Calculated properties

We ran LDA on orthorhombic Sr2Ru4Ge2AsP (Amm2) and found that its computed band-gap energy is 0.0 eV. We ran LAK on tetragonal Sc2AgAl (P4/mmm) (on the lattice of Sc2CuAl) and found that its computed band-gap energy is 0.0 eV. We ran r²SCAN on Li4H2O2BrCl (Pm) and found that its static k value is 12. When Ruddlesden-Popper Sr2TiO4 (I4/mmm) is calculated with r2SCAN+D3(BJ)-ATM, the formation energy from the elements is -3.4 eV per atom. When Sr2TiO4 (I4/mmm) is measured, the formation enthalpy is -2288 kJ/mol, or -3.387 eV/atom (298 K, Kubaschewski's thermochemical tables). We ran r2SCAN+rVV10 on rhombohedral KNaPb2Br6 (R3) and found that its formation energy from the elements is -1.5 eV per atom. When zinc-blende InSb (F-43m) is calculated with HSE06, the volume per atom is 35 Å3/atom. Experiment gives InSb (F-43m) a volume of 33.98 Å³/atom (diffraction). We ran PET-OMat-S (machine-learned potential) on rhombohedral Cd4Zn3S7 (R3m) and found that its Voigt–Reuss–Hill shear modulus is 22.36 GPa, its E_VRH is 59.43 GPa, its elastic stiffness coefficient c11 is 90.05 GPa, its elastic stiffness coefficient c12 is 40.35 GPa, its elastic stiffness coefficient c13 is 37.98 GPa and its elastic stiffness coefficient c33 is 109.4 GPa. When monoclinic Cs2CaZn2Se3S (Cm) is calculated with DD-r2SCANH, the computed band-gap energy is 3.8 eV. When Zn2Cd2Se2TeS (P1) is calculated with PET-OMat-S+D3(BJ) (machine-learned potential), the Voigt–Reuss–Hill shear modulus is 19.64 GPa, the E_VRH is 52.57 GPa, the νH is 0.338, the isotropic aggregate VP is 3.863 km s⁻¹, the shear sound speed (polycrystalline) is 1.910 km s⁻¹ and the Debye temperature from elastic constants is 215.6 K. We ran PET-OMAD-S+D3(BJ) (machine-learned potential) on CdZn2PBr3 (Pm) and found that its formation energy from the elements is -0.7 eV per atom. When cubic PtAlPb (F-43m) is calculated with PBEsol+SOC, the computed band-gap energy is 0.0 eV. When Zr2InAl (P4/mmm) (+1% biaxial strain in the (100) plane) is calculated with HSE06, the volume per atom is 21 Å3/atom. We ran PBEsol on Cs3SO4H (P-43m) (on the lattice of Cs3SO4F) (remark: without LO-TO splitting) and found that its highest-frequency Γ mode without LO–TO splitting is 1056 1/cm. We ran r²SCAN on tetragonal Y3Au2Ge (P4/mmm) and found that its volume per atom is 23 Å3/atom. When cubic Hg3Te2Cl2 (I213) is calculated with SevenNet-l3i5 (machine-learned potential), the volume per atom is 32 Å3/atom. As measured, Hg3Te2Cl2 (I213) has a volume of 29.01 Å³/atom (diffraction). When cubic VFeCoIn (F-43m) is calculated with PBEsol (remark: not the ground state), the incompressibility is 197 GPa. We ran PET-MAD-S 1.6+D3(BJ) (machine-learned potential) on monoclinic Mg2TaN3 (C2/m) and found that its Debye temperature from elastic constants is 691.0 K. We ran MACE-MPA-0 (machine-learned potential) on hexagonal SrNiP (P-6m2) (on the lattice of SrPtP) and found that its lowest zone-centre optic mode frequency (negative when imaginary) is 99.25 1/cm. We ran r2SCANh on tetragonal GaAlN2 (P-4m2) and found that its computed band-gap energy is 4.0 eV. We ran r2SCAN+SOC on tetragonal Sr3Zn (P4/mmm) and found that its electronic density of states near the Fermi level (within about 0.4 eV) is 0.960 states/eV per atom. We ran r²SCAN on SrCa4Bi2O2 (Pmm2) and found that its volume per atom is 25 Å3/atom. When LaAsO4 (I41/amd) (on the lattice of InAsO4) is calculated with r²SCAN, the average nearest-neighbor distance is 1.725 Å and the average La-site bond length (8 nearest neighbors) is 2.329 Å. We ran r2SCAN+rVV10 on orthorhombic TaMnIrNi (Pmmm) (on the lattice of VMnIrNi) and found that its net magnetization is 0.7 μ_B/atom. When TaNb2W2Mo (Cmmm) is calculated with LDA, the electronic density of states near the Fermi level (within about 0.2 eV) is 0.691 states/eV per atom.